First-principles data

In₃Al₂P₄Sb (Imm2, No. 44), +1.6% axial strain in the [100] direction by DFT-PBEsol (remark: without LO-TO splitting) → top zone-centre optical mode 394 cm-1
InAl₃As₂Sb₂ (R3m, No. 160), under biaxial strain of +3% in the (0001) plane by DFT-HSE06 (remark: without LO-TO splitting) → top zone-centre optical mode 359 cm-1
Ga5AsSb4 (R3m) by PET-OMAD-S (machine-learned potential) (remark: without LO-TO splitting) → top zone-centre optical mode 243 cm-1
TiTaSb (I4/mmm) by DFT-r2SCAN (remark: without LO-TO splitting) → top zone-centre optical mode 246 cm-1
BaZrO₃ (I4/mcm, No. 140) by DFT-PBEsol (remark: without LO-TO splitting) → top zone-centre optical mode 788 cm-1 [measured: BaZrO3 (cubic perovskite, Pm-3m): highest zone-centre phonon 516 cm⁻¹ (single crystal, infrared reflectivity with Kramers-Kronig analysis)]
magnetite (Fe₃O₄), P = 10 GPa by DFT-r2SCAN (remark: without LO-TO splitting) → top zone-centre optical mode 671 cm-1 [measured: Fe3O4 (magnetite, Fd-3m) at ambient pressure: highest zone-centre phonon 668 cm⁻¹ (single crystal, A1g, highest of the Raman-active modes, polarized Raman)]
Tl₂Te (C2/m, No. 12), lattice fixed to that of In₂Te by PET-OMat-S (machine-learned potential) (remark: without LO-TO splitting) → top zone-centre optical mode 108 cm-1
Al₅P₂As₃ (I-4m2, No. 119), under biaxial strain of +2% in the (110) plane by DFT-r2SCAN (remark: without LO-TO splitting) → top zone-centre optical mode 444 cm-1
Nb₂RuNi (P4/mmm, No. 123) by DFT (LDA) (remark: without LO-TO splitting) → top zone-centre optical mode 269 cm-1
Nb₃Pd₂ (I4/mmm, No. 139), under biaxial strain of -3% in the (001) plane by DFT-PBEsol (remark: without LO-TO splitting) → top zone-centre optical mode 236 cm-1
Pb₅ZnS₅Te (Cm, No. 8) by PET-OMat-S (machine-learned potential) (remark: without LO-TO splitting) → top zone-centre optical mode 296 cm-1
Ir₂Co₄AlGa₅ (I4/mmm, No. 139) by SevenNet-l3i5 (machine-learned potential) (remark: without LO-TO splitting) → top zone-centre optical mode 319 cm-1
SrZrCu₂ (P4/mmm, No. 123) by DFT-PBEsol (remark: without LO-TO splitting) → top zone-centre optical mode 170 cm-1
Al4CN2O (I-42m), at 6 GPa by DFT-PBEsol (remark: without LO-TO splitting) → top zone-centre optical mode 847 cm-1
HfPtPdCu (I-4m2) by PET-OMAD-S (machine-learned potential) (remark: without LO-TO splitting) → top zone-centre optical mode 181 cm-1
W₂CSe₂ (R-3m, No. 166) by rVV10 (remark: without LO-TO splitting) → top zone-centre optical mode 616 cm-1
FrLuTe₂ (P6₃/mmc, No. 194) by DFT-r2SCAN (remark: without LO-TO splitting) → top zone-centre optical mode 154 cm-1
ZrRuFeSn (F-43m, No. 216), +1.6% axial strain in the [110] direction by DFT-PBEsol (remark: without LO-TO splitting) → top zone-centre optical mode 225 cm-1
ThNBr (P4/nmm, No. 129), under biaxial strain of -1.5% in the (001) plane by DFT-PBEsol (remark: doubtful: it relaxed to a cell whose proportions differ from the given one's by over 8%; without LO-TO splitting) → top zone-centre optical mode 574 cm-1
Sn₂TiS₂Se₄ (P-3m1, No. 164), under biaxial strain of +3% in the (0001) plane by r²SCAN+D3(BJ) (remark: without LO-TO splitting) → top zone-centre optical mode 282 cm-1
Sc4Au3In (R-3m), +2% biaxial strain in the (10-10) plane by PET-OMat-S (machine-learned potential) (remark: without LO-TO splitting) → top zone-centre optical mode 208 cm-1
NaCuHgSiS4 (I-4) by DFT-PBEsol (remark: without LO-TO splitting) → top zone-centre optical mode 499 cm-1
MgYScHfO₆ (R3, No. 146) by DFT-PBEsol (remark: without LO-TO splitting) → top zone-centre optical mode 661 cm-1
TlGa₃Al₂P₆ (P3m1, No. 156) by SevenNet-0 (machine-learned potential) (remark: without LO-TO splitting) → top zone-centre optical mode 395 cm-1
Ti₃Mn₂Fe (P4/mmm, No. 123), +3% biaxial strain in (001), no Poisson relaxation by PET-OMat-S (machine-learned potential) (remark: without LO-TO splitting) → top zone-centre optical mode 298 cm-1
Al₄P₂AsSb (R3m, No. 160) by PET-OMat-S (machine-learned potential) (remark: without LO-TO splitting) → top zone-centre optical mode 426 cm-1
V2Ru3Zn (P4/mmm) by HSE12 (remark: without LO-TO splitting) → top zone-centre optical mode 390 cm-1
In₂S₂Se (R-3m, No. 166) by DFT (LDA) (remark: without LO-TO splitting) → top zone-centre optical mode 277 cm-1
SrCa₃Pt (Pm-3m, No. 221) by PET-OMAD-S (machine-learned potential) (remark: without LO-TO splitting) → top zone-centre optical mode 218 cm-1
Pt2SSe3 (Cm), at 2 GPa by rVV10 (remark: without LO-TO splitting) → top zone-centre optical mode 288 cm-1
SrCd2O3 (Cmmm), on the lattice of SrCu2O3 by CHGNet 0.3.0 (machine-learned potential) (remark: without LO-TO splitting) → top zone-centre optical mode 763 cm-1
CdGaSbSe (R3m), on the lattice of CdGaAsSe by PET-OMat-S (machine-learned potential) (remark: without LO-TO splitting) → top zone-centre optical mode 248 cm-1